First-principles data

* Fe2GeNi3O8 (space group P63mc, No. 186): PBE+U lattice constant a 5.878 Å, lattice constant c 9.835 Å
* Ge3Si (space group P3m1, No. 156), -1.5% axial strain in the [0001] direction: DFT-PBEsol lattice constant a 3.956 Å, lattice constant c 6.411 Å, density 4.702 g/cm³, mean distance to the nearest neighbour 2.403 Å, shortest distance from Si to its first shell of neighbours 2.389 Å, longest distance from Si to its first shell of neighbours 2.406 Å
* ε-bismuth trioxide: DFT-PBEsol (remark: doubtful) lattice constant a 4.935 Å [experiment: a = 4.955, b = 12.73, c = 5.585 Å (293 K, diffraction, on the paper's own axes)]
* GeSi3W2 (space group Cmmm, No. 65): DFT-PBEsol lattice constant a 4.568 Å, lattice constant b 7.905 Å, lattice constant c 9.138 Å, density 10.56 g/cm³, mean distance to the nearest neighbour 2.603 Å, shortest distance from Si to its first shell of neighbours 2.588 Å
* La4O12Zr3 (space group R-3, No. 148): DFT-PBEsol lattice constant a 5.805 Å, lattice constant c 26.39 Å, density 6.606 g/cm³, mean distance to the nearest neighbour 2.139 Å, shortest distance from La to its first shell of neighbours 2.398 Å, longest distance from La to its first shell of neighbours 2.530 Å
* ZrS2 (space group P21/c), -0.75% uniaxial strain along [001]: DFT-PBEsol lattice constant a 6.040 Å, lattice constant b 6.366 Å, lattice constant c 6.252 Å, density 4.348 g/cm³, mean distance to the nearest neighbour 2.524 Å, shortest distance from Zr to its first shell of neighbours 2.484 Å [experiment: unstrained ZrS2 (phase not stated): density 3.87 g/cm³ (hexagonal)]
* Hf3W3C5 (space group Cm), +1% biaxial strain in the (001) plane: DFT (r2SCAN) lattice constant a 5.530 Å, lattice constant b 9.561 Å, lattice constant c 5.471 Å, density 14.00 g/cm³, mean distance to the nearest neighbour 2.127 Å, shortest distance from W to its first shell of neighbours 2.063 Å
* C4LuRu6Y (space group P6/mmm, No. 191): DFT (r2SCAN) lattice constant a 5.448 Å, lattice constant c 5.811 Å, density 10.21 g/cm³, mean distance to the nearest neighbour 2.265 Å, shortest distance from Ru to its first shell of neighbours 2.133 Å, longest distance from Ru to its first shell of neighbours 2.149 Å
* Li2MnO8Ta3 (space group R3m, No. 160), +3% axial strain in the [0001] direction: DFT-PBEsol lattice constant a 5.904 Å, lattice constant c 15.98 Å, density 7.638 g/cm³, mean distance to the nearest neighbour 2.009 Å, shortest distance from Ta to its first shell of neighbours 2.025 Å, longest distance from Ta to its first shell of neighbours 2.140 Å
* Ge2SnTe3 (space group P4/mmm, No. 123), at p = 6 GPa: DFT (r2SCAN) lattice constant a 4.188 Å, lattice constant c 17.73 Å, density 6.905 g/cm³, mean distance to the nearest neighbour 2.916 Å, shortest distance from Sn to its first shell of neighbours 2.962 Å, longest distance from Sn to its first shell of neighbours 3.009 Å
* Se8Sn3Ti (space group P-3m1, No. 164), -2% axial strain in the [1-100] direction: PBE+D3(BJ) lattice constant a 3.714 Å, lattice constant c 24.07 Å, density 5.909 g/cm³, mean distance to the nearest neighbour 2.665 Å, shortest distance from Ti to its first shell of neighbours 2.585 Å, longest distance from Ti to its first shell of neighbours 2.606 Å
* MoSe4Ti (space group Pmma, No. 51), at p = 2 GPa: PBE+D3(BJ) lattice constant a 12.19 Å, lattice constant b 3.304 Å, lattice constant c 5.808 Å, density 6.529 g/cm³, mean distance to the nearest neighbour 2.519 Å, shortest distance from Ti to its first shell of neighbours 2.519 Å
* Ba2BiO6Ta (space group Pmm2, No. 25): DFT-PBE lattice constant a 4.079 Å, lattice constant b 8.041 Å, lattice constant c 5.573 Å, density 6.910 g/cm³, mean distance to the nearest neighbour 2.140 Å, shortest distance from Bi to its first shell of neighbours 2.207 Å
* N3NbZr2 (space group Immm, No. 71), -1.2% biaxial strain parallel to (001): DFT-PBE lattice constant a 3.165 Å, lattice constant b 4.476 Å, lattice constant c 9.740 Å, density 7.639 g/cm³, mean distance to the nearest neighbour 2.237 Å, shortest distance from Nb to its first shell of neighbours 2.238 Å
* Ga4TeSe3 (space group P3m1), +2.4% biaxial strain in the (0001) plane: PBE+D3(BJ) lattice constant a 3.949 Å, lattice constant c 15.70 Å, density 5.038 g/cm³, mean distance to the nearest neighbour 2.502 Å, shortest distance from Ga to its first shell of neighbours 2.443 Å, longest distance from Ga to its first shell of neighbours 2.641 Å
* CaP2Pd2 (space group I4/mmm, No. 139): DFT (r2SCAN) lattice constant a 4.144 Å, lattice constant c 9.704 Å, density 6.277 g/cm³, mean distance to the nearest neighbour 2.479 Å [experiment: a = 4.145 Å (ThCr2Si2 type, X-ray powder diffraction)]
* MoN5W4 (space group P-6m2, No. 187), +2% biaxial strain parallel to (0001): DFT-PBEsol lattice constant a 2.902 Å, lattice constant c 14.18 Å, density 14.47 g/cm³, mean distance to the nearest neighbour 2.184 Å, shortest distance from N to its first shell of neighbours 2.159 Å, longest distance from N to its first shell of neighbours 2.223 Å
* O9Pb3Ti2Zr (space group P4/mmm, No. 123): DFT (r2SCAN) lattice constant a 4.035 Å, lattice constant c 11.98 Å, density 8.109 g/cm³, mean distance to the nearest neighbour 2.136 Å
* NiTe4V (space group P21/m, No. 11): DFT-PBEsol lattice constant a 6.131 Å, lattice constant b 3.583 Å, lattice constant c 13.02 Å, density 7.215 g/cm³, mean distance to the nearest neighbour 2.564 Å, β of the conventional cell 93.74 °
* Fe9Mo3Tb (space group Imm2, No. 44): DFT-PBE lattice constant a 4.768 Å, lattice constant b 8.567 Å, lattice constant c 8.591 Å
* MoTe4W (space group P-6m2, No. 187), -0.75% biaxial strain parallel to (0001): rev-vdW-DF2 lattice constant a 3.508 Å, lattice constant c 14.14 Å, density 8.704 g/cm³, mean distance to the nearest neighbour 2.730 Å, shortest distance from Te to its first shell of neighbours 2.727 Å, longest distance from Te to its first shell of neighbours 2.732 Å
* Hf3ZrN4 (space group C2/m), +3% uniaxial strain along [010]: DFT (r2SCAN) lattice constant a 10.51 Å, lattice constant b 3.297 Å, lattice constant c 5.517 Å, density 12.03 g/cm³, mean distance to the nearest neighbour 2.247 Å, shortest distance from N to its first shell of neighbours 2.231 Å
* SrCaGaTaO6 (space group I-4): DFT (r2SCAN) lattice constant a 5.496 Å, lattice constant c 7.925 Å, density 6.580 g/cm³, mean distance to the nearest neighbour 2.090 Å
* Ni2Pd (space group C2/c, No. 15), +1.6% biaxial strain parallel to (010): DFT-PBEsol lattice constant a 4.524 Å, lattice constant b 7.579 Å, lattice constant c 4.530 Å, density 10.19 g/cm³, mean distance to the nearest neighbour 2.476 Å, shortest distance from Ni to its first shell of neighbours 2.460 Å
* Ba2LaNbO6 (space group C2/m, No. 12): DFT-PBE lattice constant a 10.61 Å, lattice constant b 6.138 Å, lattice constant c 6.205 Å, density 6.054 g/cm³, mean distance to the nearest neighbour 2.199 Å, β of the conventional cell 125.1 °
* CrF6In2Na (space group Fm-3m, No. 225): PBE+U lattice constant a 8.586 Å
* Hg2Zn5S6Te (space group R3m), +2% biaxial strain in the (0001) plane: DFT-PBEsol lattice constant a 4.026 Å, lattice constant c 67.61 Å, density 5.500 g/cm³, mean distance to the nearest neighbour 2.389 Å, shortest distance from Zn to its first shell of neighbours 2.296 Å, longest distance from Zn to its first shell of neighbours 2.625 Å
* HfNb2O8Ti (space group Cmm2, No. 35), +3% axial strain in the [001] direction: DFT-PBEsol lattice constant a 6.657 Å, lattice constant b 6.670 Å, lattice constant c 6.309 Å, density 6.404 g/cm³, mean distance to the nearest neighbour 2.020 Å, shortest distance from Hf to its first shell of neighbours 2.063 Å
* Li2O4RhSc (space group P-3m1, No. 164): DFT-PBEsol lattice constant a 3.163 Å, lattice constant c 11.03 Å, density 3.923 g/cm³, mean distance to the nearest neighbour 1.842 Å
* As8Ba3Cr8K (space group P-1, No. 2): DFT-PBE lattice constant a 7.512 Å, lattice constant b 7.863 Å, lattice constant c 8.747 Å
* lutetium orthoniobate (space group P-4m2, No. 115), at p = 5 GPa: DFT (r2SCAN) lattice constant a 3.529 Å, lattice constant c 5.269 Å, density 8.400 g/cm³, mean distance to the nearest neighbour 2.067 Å, shortest distance from O to its first shell of neighbours 2.003 Å, longest distance from O to its first shell of neighbours 2.543 Å
* O4TaV (space group Cmmm, No. 65), -1% biaxial strain parallel to (100): DFT-PBE lattice constant a 6.640 Å, lattice constant b 6.674 Å, lattice constant c 3.006 Å, density 7.377 g/cm³, mean distance to the nearest neighbour 1.999 Å, shortest distance from V to its first shell of neighbours 2.002 Å